First-principles data

| formula | symmetry | experiment | method | result |
|---|---|---|---|---|
| calcite-type vanadium(III) borate | - | saturation moment per atom = 0.362 μB (single crystal, static magnetisation) | r2SCAN+U | largest local moment 1.61 μB; magnetisation μ0M 0.52 T; energy of the lowest non-ferromagnetic order relative to the ferromagnetic state 7 meV per magnetic atom |
| Bi3Ba7O2 | I4/mmm | - | r²SCAN | width of the hyperbolic energy window 0.00 eV; metric chroma (C*) 5; lightness in CIE L*a*b* colour space 64; CIELAB red–green component -5; b* 1; lowest plasma energy Ep over electric-field directions 1.19 eV |
| Mg2SnSiP4 | I-4 | - | Boltzmann equation in r2SCAN | off-diagonal fraction κOD/κL at 300 K (BTE, r2SCAN) 0.51 %; lattice thermal conductivity anisotropy ratio κ_max/κ_min at 300 K (BTE, r2SCAN) 1.03; lattice thermal conductivity along the least conductive direction at 300 K (BTE, r2SCAN) 16.59 W/m·K; mean ratio of phonon line width to phonon frequency at 300 K (DFT-BTE, r2SCAN) 0.60 %; lattice thermal conductivity (κxx + κyy + κzz)/3 at 300 K (r2SCAN, BTE) 16.90 W/m·K |
| InMgLiO3 | Imm2 | - | r²SCAN | K0 139 GPa |
| Al3AgAs2Te2 | P-4m2 | - | r²SCAN | ε(0) 9.9 |
| Ga2Te3 (gallium sesquitelluride) | Cc | - | an independent-particle absorption spectrum (r2SCAN, shifted to HSE06's gap) | calculated absorption onset relative to the band gap 0.52 eV; optical birefringence at 589 nm 0.408; RI at 589 nm 3.98 |
| o-silicon monophosphide | - | formation enthalpy = -15 kcal/mol, or -0.325 eV/atom | r2SCAN+rVV10 | formation enthalpy -0.17 eV atom⁻¹ |
| AlZnAsSe | R3m | - | r2SCAN+rVV10 | K0 72 GPa |